Simulation summary

crystal & symmetry & system & theory & remark & result & experiment \\
\hline
rhombohedral BiS$_2$Tl & R$\bar{3}$m, No. 166 & at 2 GPa & r2SCAN & - & length of lattice vector a 4.073 Å; lattice constant c 21.91 Å; density ρ 7.557 g/cm^3; ⟨d$_{NN}$⟩ 2.905 Å; d$_{min}$(Tl–first shell) 3.142 Å; longest Tl bond length in the first coordination shell 3.142 Å & BiS2Tl (R-3m) at ambient pressure: a = 4.104, c = 21.93 Å (X-ray diffraction) \\
orthorhombic NbO$_5$Ta & Immm, No. 71 & at 3 GPa & AM05 & - & volume 13.6 Å³/atom & - \\
monoclinic O$_8$Sn$_3$Zn$_2$ & C2/m, No. 12 & - & LDA & - & E$_f$ -1.70 eV atom⁻¹ & - \\
rock salt HLi & - & +2% biaxial strain in the (001) plane & PBE & - & mean clamped-ion dielectric constant 4.365; polarization-averaged long-wavelength refractive index 2.089; birefringence (n$_e$ − n$_o$) -0.044 & unstrained HLi (Fm-3m): refractive index = 1.9847 (at 589.2 nm, 298 K, prism refraction); unstrained HLi (NaCl type, Fm-3m): electronic permittivity = 3.6 (infrared reflectivity oscillator fit) \\
tetragonal Fe$_6$GaSn & P4/mmm, No. 123 & - & r2SCAN & - & DOS within ~0.2 eV of E$_F$ 0.414 states/eV per atom; spin polarization near E$_F$ -1.73 %; maximum site-projected spin moment 2.586 Bohr magnetons & - \\
In2GaAlN4 & Pm & - & TPSS & - & conduction-band effective mass 0.08 m_0 & - \\
SrZn2P2 & P-3m1 & - & HSE06@PBE & - & theoretical minimum vertical band gap 1.781 eV & smallest direct gap = 1.89 eV (powder, diffuse reflectance) \\
monoclinic Al$_3$B$_5$N$_8$ & Cm, No. 8 & -1% uniaxial strain along [100] & r2SCAN & - & theoretical minimum vertical band gap 3.772 eV & - \\
orthorhombic InNiZnZr$_2$ & Cmmm, No. 65 & - & LDA & - & theoretical energy gap 0.00 eV & - \\
tetragonal CoCu$_2$Ti & P4mm, No. 99 & - & PET-OMat-S (machine-learned potential) & - & E$_f$ -0.12 eV atom⁻¹ & - \\
cubic BN & F$\bar{4}$3m, No. 216 & +3% uniaxial strain along [111], other dimensions held & GFN1-xTB (tight binding) & - & E$_{strain}$ 15.07 meV atom⁻¹; uniaxial stress (tension positive) 26.48 GPa & - \\
MoS$_2$ & - & nanosheet, on the lattice of TaS2 & PBEsol & - & ⟨d$_{NN}$⟩ 2.430 Å; thickness between the outermost atoms 3.018 Å; avg. NN distance at the Mo site (6 neighbors) 2.430 Å & - \\
AlB2-type B$_2$Y & - & - & WC & - & volume 11.9 Å³/atom & volume = 11.98 Å³/atom (diffraction) \\
tetragonal As$_3$RbZn$_4$ & P4/mmm, No. 123 & +0.75% biaxial strain in the (001) plane & r2SCAN & doubtful: the k-mesh, or the interpolation on it, may be too coarse & lowest zone-centre optic mode frequency (negative when imaginary) -67.07 cm^-1 & - \\
MgAl2O4 & Imma & +2.4% biaxial strain in the (010) plane & PET-OMat-S (machine-learned potential) & without LO-TO splitting & ω$_{max}$(Γ) 712 cm^-1 & unstrained MgAl2O4 (cubic spinel, Fd-3m): highest zone-centre phonon = 782 cm⁻¹ (single crystal, Raman spectroscopy) \\
trigonal Hg$_2$S$_2$SeZn & P3m1, No. 156 & - & PBE & - & length of lattice vector a 4.151 Å; lattice constant c 10.34 Å; density ρ 6.559 g/cm^3; ⟨d$_{NN}$⟩ 2.515 Å; d$_{min}$(S–first shell) 2.481 Å; longest S bond length in the first coordination shell 2.584 Å & - \\
S$_2$V & - & nanosheet, +3% biaxial strain in its plane & PBEsol+U & - & theoretical energy gap 0.37 eV & - \\
monoclinic ordered Ga$_{0.8}$Al$_{0.2}$As$_{0.6}$Sb$_{0.4}$ & Cm, No. 8 & -1.6% biaxial strain in the (001) plane & PBE & - & length of lattice vector a 13.69 Å; length of lattice vector b 4.132 Å; lattice constant c 10.29 Å; density ρ 5.031 g/cm^3; ⟨d$_{NN}$⟩ 2.509 Å; d$_{min}$(Al–first shell) 2.475 Å & - \\
cuprite (Cu$_2$O) & - & +1.5% biaxial strain in the (001) plane, other dimensions held & PBEsol & - & theoretical minimum vertical band gap 0.457 eV & unstrained Cu2O (Pn-3m): band gap = 2.17 eV (0 K, direct) \\
MgSn5O6 & Cm & at 6 GPa & r2SCAN+D3(BJ) & - & length of lattice vector a 10.16 Å; length of lattice vector b 5.274 Å; lattice constant c 6.862 Å; density ρ 6.530 g/cm^3; ⟨d$_{NN}$⟩ 2.089 Å; d$_{min}$(O–first shell) 1.978 Å & - \\
tetragonal Mg$_2$MnO$_6$V & P4/mmm, No. 123 & - & PBEsol & - & DOS within ~0.2 eV of E$_F$ 0.201 states/eV per atom; spin polarization near E$_F$ -34.48 %; maximum site-projected spin moment 2.678 Bohr magnetons & - \\
GaTe & - & nanosheet, +3% uniaxial strain in its plane, at right angles to a shortest lattice vector & PBEsol & - & theoretical energy gap 1.36 eV & - \\
trigonal Au$_3$CsSe$_2$ & P$\bar{3}$m1, No. 164 & -2.25% biaxial strain in the (10-10) plane & PBE & - & volume 33.9 Å³/atom & unstrained Au3CsSe2 (P-3m1): volume = 29.64 Å³/atom (diffraction) \\
trigonal ordered W$_{0.5}$Mo$_{0.5}$N & P$\bar{3}$m1, No. 164 & -2% biaxial strain in the (11-20) plane & SevenNet-0 (machine-learned potential) & - & E$_{strain}$ 15.84 meV atom⁻¹; avg. in-plane stress (+ = tension) -12.10 GPa & - \\
monoclinic ordered W$_{0.5}$Mo$_{0.5}$SSe & Pm, No. 6 & - & PBE+D3(BJ) & - & length of lattice vector a 5.568 Å; length of lattice vector b 3.217 Å; lattice constant c 12.57 Å; density ρ 7.487 g/cm^3; ⟨d$_{NN}$⟩ 2.446 Å; conventional unit cell angle β 98.60 ° & - \\
tetragonal Ge$_4$Ni$_4$Pd$_3$Si & I4mm, No. 107 & +1% biaxial strain in the (001) plane & WC & - & DOS within ~0.4 eV of E$_F$ 0.437 states/eV per atom; E$_{strain}$ 1.692 meV atom⁻¹; avg. in-plane stress (+ = tension) 2.004 GPa & - \\
gamma-CuI & - & - & rSCAN & - & bulk modulus K 43 GPa & bulk modulus = 36.6 GPa (powder, high-pressure neutron diffraction) \\
HfTaMoC3 & C2/c & - & PET-MAD-S 1.6 (machine-learned potential) & - & E$_f$ -0.62 eV atom⁻¹ & - \\
M'-GdO$_4$Ta & - & +3% biaxial strain in the (001) plane, other dimensions held & PBEsol & - & maximum site-projected spin moment 6.788 Bohr magnetons; E$_{strain}$ 20.75 meV atom⁻¹; avg. in-plane stress (+ = tension) 8.594 GPa & - \\
monoclinic ordered P$_2$Se$_{0.5}$S$_{2.5}$ & Cm, No. 8 & at 0.5 GPa & PET-MAD-S 1.6+D3(BJ) (machine-learned potential) & without LO-TO splitting & ω$_{max}$(Γ) 458 cm^-1 & - \\
VF2 & P42/mnm & -0.5% biaxial strain in the (001) plane & PBEsol & without LO-TO splitting & ω$_{max}$(Γ) 478 cm^-1 & - \\
trigonal Ba$_2$S$_6$TiV & P$\bar{3}$m1, No. 164 & - & r2SCAN & doubtful & DOS within ~0.2 eV of E$_F$ 0.218 states/eV per atom; spin polarization near E$_F$ 45.26 %; maximum site-projected spin moment 0.457 Bohr magnetons & - \\